Calculated properties

diamond cubic elemental silicon; LAK; volume: 20 Å³/atom; vs measured: volume = 20.02 Å³/atom (diffraction)
ramsdellite TiO2 (Pnma); r2SCAN+rVV10; volume: 11 Å³/atom; vs measured: volume = 11.43 Å³/atom (diffraction)